- Zn₂SnTe₄ [P4̄2m]: PBEsol+U volume 30.8 Å³/atom
- BaNi₂P₂ [I4/mmm], (001) in-plane biaxial strain of +2.4%: vdW-DF3-opt1 volume 18.3 Å³/atom
- Ga₂SSe₂ [Imm2], (001) in-plane biaxial strain of +1%: M06 calculated smallest direct gap 3.007 eV
- YIn₃ [P6₃/mmc]: rVV10 (remark: doubtful) density of states within about 0.2 eV of the Fermi level 0.447 states/eV per atom
- ZrV₂C₂ [R3̄m]: HSE06 bulk modulus 234 GPa
- ZrPtSn [F-43m]: PBEsol volume 21.2 Å³/atom
- WAu₂Ag [P4/mmm]: vdW-DF3-opt1 density of states within about 0.2 eV of the Fermi level 0.570 states/eV per atom, mean Fermi velocity 5.277 10⁵ m/s
- BaSrZnGe [Amm2], constrained to the BaSrSnGe lattice: PBEsol density of states within about 0.2 eV of the Fermi level 0.810 states/eV per atom, mean Fermi velocity 2.069 10⁵ m/s, Drude plasma energy (mean over directions) 1.801 eV, resistivity times mean free path, ρλ (mean over directions) 37.64 10⁻¹⁶ Ω m²
- BeZnTeSe [Pmc2₁]: HSE06 (remark: doubtful: it includes the strain energy of another functional's geometry) energy of mixing from BeZnTe2 and BeZnSe2 in the Pmc21 structure 43.56 meV/atom
- FrRb₂I₃ [P3̄m1]: r2SCAN volume 54.4 Å³/atom
- Lu₂B₃C [Imm2]: r2SCAN density of states within about 0.2 eV of the Fermi level 0.189 states/eV per atom
- Hf₂ZrSnSe₈ [C2/m]: rVV10 (remark: without LO-TO splitting) highest zone-center phonon 219 cm-1
- Ag₂CuAl₃ [P3̄m1]: LDA density of states within about 0.2 eV of the Fermi level 0.357 states/eV per atom
- wadsleyite (Mg2SiO4) [Imma]: r2SCAN formation energy -3.04 eV/atom [measured: formation enthalpy -2139 kJ/mol (wadsleyite, 298 K)]
- RuRh5 [P2/m]: PBEsol+DMFT largest lasting moment of a d shell in the paramagnet 0.205 μB, largest instantaneous moment of a d shell 1.643 μB, mass enhancement of the quasiparticles 1.223
- MgCd2CoO4 [R3m]: PBEsol (remark: not the ground state) volume 13.7 Å³/atom
- PdAu2In [Fm-3m]: r2SCAN-L density of states within about 0.2 eV of the Fermi level 0.341 states/eV per atom, mean Fermi velocity 11.27 10⁵ m/s, energy relative to the P4/mmm structure 55.50 meV/atom
- MgCd2HgS4 [Pm], +2.4% uniaxial strain along [001]: HSE06 calculated band gap 2.07 eV
- Pd₂AgSn [P4/mmm], constrained to the Au₂AgSn lattice: r2SCAN resistivity times mean free path, ρλ (along c) 21.54 10⁻¹⁶ Ω m²
- LaPdSb [F4̄3m]: PBEsol (remark: doubtful) static dielectric constant 20.6
- α-molybdenum(IV) telluride, -1.5% strain along [0001], no Poisson relaxation: r2SCAN+rVV10 mean distance to the nearest neighbour 2.722 Å, shortest distance from Te to its first shell of neighbours 2.722 Å, longest distance from Te to its first shell of neighbours 2.722 Å
- Mg₂BeZn₃Te₆ [P3m1]: PET-OMat-S (machine-learned potential) formation energy -0.55 eV/atom
- CuGaSeTe [I2₁2₁2₁], (100) in-plane biaxial strain of +2.4%: PBEsol0 calculated smallest direct gap 1.506 eV [measured: CuGaSeTe (I-42d): band gap 1.4 eV (film, optical transmittance and reflectance)]
- anatase TiO2 [I41/amd], +1.5% uniaxial strain along [100]: r2SCAN (remark: without LO-TO splitting) highest zone-center phonon 628 cm-1 [measured: unstrained TiO2 (anatase, I41/amd): highest zone-centre phonon 639 cm⁻¹ (powder, Raman)]